Experimentally, HoAu2 (I4/mmm) has a volume of 20.15 Å³/atom (diffraction). Calculations on HoAu₂ [I4/mmm] with PBE+D3 yield a volume of 20.1 Å³ per atom.

As measured, MgCr2O4 (Fd-3m) has a volume of 10.33 Å³/atom (diffraction). With PBEsol, at 300 K with vibrations, on the crystal relaxed again in that, we obtain for CaTi2O4-type MgCr₂O₄ a volume of 9.2 Å³ per atom.

Experiment gives S (R-3) a volume of 23.56 Å³/atom (183 K, diffraction). With DFT-PBEsol, we obtain for cyclohexasulfur (S) a volume of 22.9 Å³ per atom.

Experiment gives K2Au2SnS4 (P-1) a volume of 26.85 Å³/atom (diffraction). Calculations on K2Au2SnS4 [P-1] with DFT-PBE yield a volume of 29.5 Å³ per atom.

As measured, Cu2MnIn (Fm-3m) has a volume of 15.02 Å³/atom (diffraction). Calculations on Cu₂MnIn [Fm-3m] with rVV10 yield a volume of 15.1 Å³ per atom.

Experiment gives TiS2 (P-3m1) a volume of 19.14 Å³/atom (diffraction). Calculations on 1T-TiS₂ with MACE-MPA-0 (a learned potential that was trained on PBE), at its own relaxed structure and not DFT's yield a volume of 20.9 Å³ per atom.

Experimentally, SiS2 (Ibam) has a volume of 24.96 Å³/atom (diffraction). Calculations on orthorhombic SiS₂ [Ibam] with DFT-r2SCAN yield a volume of 26.5 Å³ per atom.

Experiment gives NiCl2 (R-3m) a volume of 20.31 Å³/atom (diffraction). Calculations on CdCl2-type NiCl₂ with r2SCAN+D3 yield a volume of 19.7 Å³ per atom.

When PtS (P42/mmc) is measured, the volume is 18.36 Å³/atom (diffraction). With RPBE, we obtain for cooperite (PtS) a volume of 19.5 Å³ per atom.

Measurements on CsTmCdTe3 (Cmcm) find a volume of 36.54 Å³/atom (293 K, diffraction). Calculations on CsTmCdTe3 [Cmcm] with rev-vdW-DF2 yield a volume of 36.2 Å³ per atom.

In experiments on TmZn (Pm-3m), the volume is 21.70 Å³/atom (diffraction). Calculations on CsCl-type TmZn with r2SCANh yield a volume of 21.4 Å³ per atom.

When Na2B8O13 (P21/c) is measured, the volume is 10.60 Å³/atom (diffraction). With optB88-vdW, we obtain for Na₂B₈O₁₃ [P2₁/c] a volume of 10.4 Å³ per atom.

Experimentally, ScPt (Pm-3m) has a volume of 17.45 Å³/atom (diffraction). With SCAN, we obtain for B2 ScPt [Pm-3m] a volume of 17.4 Å³ per atom.

In experiments on Pb2NbO2(SeO3)2Cl (P21), the volume is 16.40 Å³/atom (293 K, diffraction). With AM05, we obtain for Pb₂NbO₂(SeO₃)₂Cl [P2₁] a volume of 17.1 Å³ per atom.

Experiment gives HfRu (Pm-3m) a volume of 16.77 Å³/atom (diffraction). With DFT-r2SCAN, we obtain for B2 HfRu a volume of 16.9 Å³ per atom.

Calculations on CsCl-type CsBr with PBEsol, at 300 K with vibrations, on the crystal relaxed again in that yield a volume of 40.1 Å³ per atom.

Experimentally, CaCO3 (R-3c) has a volume of 12.26 Å³/atom (diffraction). With HSE06+D3, we obtain for calcite CaCO3 [R-3c] a volume of 12.1 Å³ per atom.

In experiments on Hf (P63/mmc), the volume is 22.35 Å³/atom (diffraction). With BLYP, we obtain for α-Hf a volume of 23.1 Å³ per atom.

In experiments on InSb2Se4Br (C2/m), the volume is 27.35 Å³/atom (293 K, diffraction). Calculations on InSb₂Se₄Br [C2/m] with BLYP (remark: it relaxed far from the starting structure) yield a volume of 52.0 Å³ per atom.

Experimentally, ZrC (Fm-3m) has a volume of 12.98 Å³/atom (298 K, diffraction). With MACE-MPA-0 (a learned potential that was trained on PBE), at its own relaxed structure and not DFT's, we obtain for rocksalt ZrC [Fm-3m] a volume of 13.2 Å³ per atom.

In the lab, VSi2 (P6422) shows a volume of 12.82 Å³/atom (diffraction). With rev-vdW-DF2, we obtain for C40 VSi2 [P6422] a volume of 12.7 Å³ per atom.

In the lab, Fe2P (P-62m) shows a volume of 11.42 Å³/atom (85 K, diffraction). With PBE0, we obtain for Fe2P [P-62m] a volume of 12.6 Å³ per atom.

With optB86b-vdW, we obtain for Fe₃P [I-4] a volume of 11.0 Å³ per atom.

With MACE-MPA-0 (a learned potential that was trained on PBE), at its own relaxed structure and not DFT's, we obtain for CsCl-type TiCo a volume of 13.3 Å³ per atom.